When monoclinic TiSi2O6 [#5] is calculated with PBE, the volume is 15 Å³/atom.
When AuCuSn2 [Imm2] is calculated with PET-OMat-S (machine-learned potential), the volume is 22 Å³/atom.
We ran PBEsol on hexagonal tungsten mononitride [#187] ((0001) in-plane biaxial strain of +3%) and found that its lattice constant a is 2.933 Å, its lattice constant c is 2.817 Å, its density is 15.66 g/cm³, its mean distance to the nearest neighbour is 2.202 Å, its shortest distance from N to its first shell of neighbours is 2.202 Å and its longest distance from N to its first shell of neighbours is 2.202 Å. As measured, unstrained WN (hexagonal, P-6m2) has a density of 15940 kg/m³. As measured, unstrained WN (simple hexagonal, P-6m2) has a = 2.893, c = 2.826 Å (298 K).
When trigonal IrPtO4 [#164] ((0001) in-plane biaxial strain of +1.6%) is calculated with PBE+D3(BJ), the volume is 12 Å³/atom.
We ran r2SCAN on tetragonal SrInCrO4 [#107] (remark: not the ground state) and found that its largest spin moment on one atom is 2.748 μB, its density of states within about 0.2 eV of the Fermi level is 0.117 states/eV per atom and its spin polarisation near the Fermi level is 99.53 %.
When InGa3As2Sb2 [P3m1] (+2.4% biaxial strain in the (0001) plane, other dimensions held) is calculated with PBE, the energy relative to the unstrained cell is 10.97 meV/atom and the mean in-plane stress, positive in tension is 2.435 GPa.
We ran GW (G₀W₀@PBEsol) on AlVO4 [P-421m] and found that its theoretical smallest direct gap is 2.234 eV.
When orthorhombic Ba10InAl10Pb [#25] is calculated with PBEsol, the density of states within about 0.4 eV of the Fermi level is 0.572 states/eV per atom.
We ran revTPSS on GaAlSb2 [P-4m2] and found that its volume is 29 Å³/atom.
When trigonal ordered W0.5Mo0.5N [#164] is calculated with PBE, the lattice constant a is 2.856 Å, the lattice constant c is 5.754 Å, the density is 12.57 g/cm³, the mean distance to the nearest neighbour is 2.186 Å, the shortest distance from W to its first shell of neighbours is 2.183 Å and the longest distance from W to its first shell of neighbours is 2.183 Å.
We ran PBE on TaNbW2 [C2/m] (C2/m order with 44% unlike pairs) and found that its density of states within about 0.4 eV of the Fermi level is 0.719 states/eV per atom.
When trigonal CdCr2SiO6 [#164] is calculated with LDA, the density of states within about 0.2 eV of the Fermi level is 0.418 states/eV per atom, the spin polarisation near the Fermi level is -21.12 % and the largest spin moment on one atom is 2.171 μB.
When monoclinic ordered MgS0.25Se0.75 [#8] (Cm-type order, 42% pairs of dissimilar atoms) is calculated with PBE (remark: doubtful: it includes the strain energy of another functional's geometry), the energy relative to the Pm order is 0.989 meV/atom.
When LiNbO3-type lithium metatantalate (uniaxial [11-20] strain of +1.5%, laterally clamped) is calculated with r2SCAN (remark: without LO-TO splitting), the top optical phonon is 912 cm-1.
When HfZrS3O [Imma] (Imm2 order with 36% unlike pairs) is calculated with LDA (remark: doubtful: it includes the strain energy of another functional's geometry), the energy relative to the Amm2 order is 33.82 meV/atom.
We ran RPBE on cubic LiRh2Sn [#225] and found that its density of states within about 0.2 eV of the Fermi level is 0.336 states/eV per atom and its mean Fermi velocity is 6.739 10⁵ m/s.
We ran PBE on SnFeH2 [Cmmm] (on the lattice of TiFeH2) (remark: doubtful) and found that its density of states within about 0.2 eV of the Fermi level is 0.347 states/eV per atom.
When trigonal Ga2AlN3 [#156] is calculated with LDA, the hole mass (harmonic mean over directions) is 0.450 m_e.
When monoclinic ordered Al0.25Ga0.75Te0.375Se0.375S0.25 [#6] (under an applied pressure of 1.5 GPa) is calculated with r2SCAN+D3(BJ), the lattice constant a is 6.568 Å, the lattice constant b is 3.807 Å, the lattice constant c is 15.89 Å, the density is 4.831 g/cm³, the mean distance to the nearest neighbour is 2.438 Å and the shortest distance from Se to its first shell of neighbours is 2.447 Å.
We ran revTPSS on hexagonal Mg4As2Se [#187] and found that its hole mass (harmonic mean over directions) is 0.512 m_e.
We ran PBE0@PBE on K2SbNbO6 [P4/mmm] and found that its theoretical smallest direct gap is 3.628 eV.
We ran PET-OMAD-S+D3(BJ) (machine-learned potential) on tetragonal Hf2SiN4 [#122] and found that its bulk modulus is 197 GPa.
We ran PBE on monoclinic TaVSe5 [#6] (under an applied pressure of 4 GPa) and found that its volume is 23 Å³/atom.
We ran r2SCAN on orthorhombic TiSn2GeO8 [#35] (in the HfSn2GeO8 lattice) and found that its mean distance to the nearest neighbour is 1.973 Å and its mean distance from the Ti site to its 6 nearest neighbours is 1.999 Å.
We ran PET-OMat-S (machine-learned potential) on orthorhombic palladium monogermanide and found that its volume is 17 Å³/atom. As measured, PdGe (Pnma) has a volume of 15.75 Å³/atom (diffraction).
When rhombohedral ordered LiTa0.5Nb0.5O3 [#148] ((0001) in-plane biaxial strain of -1%) is calculated with PBE0@PBE, the theoretical band gap is 5.5 eV.
When cubic CsBaI3 [#221] is calculated with PET-OMat-S (machine-learned potential) (remark: without LO-TO splitting), the top optical phonon is 112 cm-1.
When hexagonal hafnium mononitride (HfN) [#194] (+3.6% uniaxial strain parallel to [0001]) is calculated with revPBE, the volume is 12 Å³/atom. Measurements on unstrained HfN (Fm-3m) find a volume of 11.53 Å³/atom (diffraction).
When Li8SiGeO8 [Amm2] (+0.5% uniaxial strain along [010]) is calculated with rigid-ion Morse (force field), the volume is 10 Å³/atom.
We ran PET-MAD-S 1.6 (machine-learned potential) on VTaC2 [R-3m] and found that its volume is 10 Å³/atom.
We ran PBE on orthorhombic YSc2In2N5 [#71] ((001) in-plane biaxial strain of +1.6%) and found that its lattice constant a is 3.354 Å, its lattice constant b is 4.783 Å, its lattice constant c is 16.34 Å, its density is 6.063 g/cm³, its mean distance to the nearest neighbour is 2.309 Å and its shortest distance from N to its first shell of neighbours is 2.247 Å.
When CdCl2-type nickel dichloride [#166] ((0001) in-plane biaxial strain of -3%) is calculated with vdW-DF-C09, the net moment is 0.7 μB/atom.